DFT results

Within PBE0@PBE, GeSi5(010) (Imm2, orthorhombic) (17.4 Å film, hydrogen-capped) is found to have a calculated band gap Eg of 2.0 eV. MoCrAl (I4mm, tetragonal) was studied in PBE (remark: doubtful), where its bulk elastic modulus equals 184 GPa. Within PBEsol, InScO3(100) (C2/m, monoclinic) (23.0 Å film) is found to have a surface formation energy of 1.0 J m-2. A sheet of BiSb3Te6 (Pm) (2 layers) was studied in RPBE+D3, where its calculated min. direct gap equals 0.490 eV. Experimentally, bulk BiSb3Te6 (alloy, R-3m) has a band gap of 0.17 eV (FTIR absorption edge). Sn_Si in Mg2SiO4 (magnesium orthosilicate) (Fd-3m, cubic) (1 in 8) was studied in PBE, where its lattice parameter a equals 8.219 Å, its mean dopant-site bond length (CN = 4) equals 1.972 Å and its ΔV_atom/V_atom equals 2.594 %. Within LDA, Ge_Sb× in Ge2SbGaTe5 (P3m1, trigonal) (36-atom cell) is found to have a DOS within ~0.4 eV of EF of 0.373 states/eV per atom. Within RPBE, ZnLa2P2Te(11-20) (P-6m2, hexagonal) (6.9 Å film) is found to have an E_vac − E_CBM of 3.0 eV. Within PBE+D3(BJ), ordered GaTe0.5Se0.5 (P3m1, trigonal) is found to have a calculated min. direct gap of 0.312 eV. When GaTe0.5Se0.5 (alloy, monoclinic, C2/m) is measured, the band gap is 1.8 eV (nanostructure, photoluminescence). A neutral Te vacancy (site 4 of 7) in WMo3STe7 (Pm) (48-atom cell) was studied in r2SCAN, where its DOS within ~0.4 eV of EF equals 0.314 states/eV per atom. tetragonal tungsten disilicide (I4/mmm, tetragonal) (under +1% of biaxial strain in the (001) plane) was studied in r2SCAN, where its DOS within ~0.4 eV of EF equals 0.103 states/eV per atom. Vac_Al× in ScInAlN3 (P3m1, trigonal) (24-atom cell, from the pure elements) was studied in PET-OMat-S (machine-learned potential), where its E_form equals 6.9 eV. The (111) surface of fluorite-type Al2Cu (Fm-3m) (6.6 Å film) was studied in PBEsol, where its surface formation energy equals 1.4 J m-2.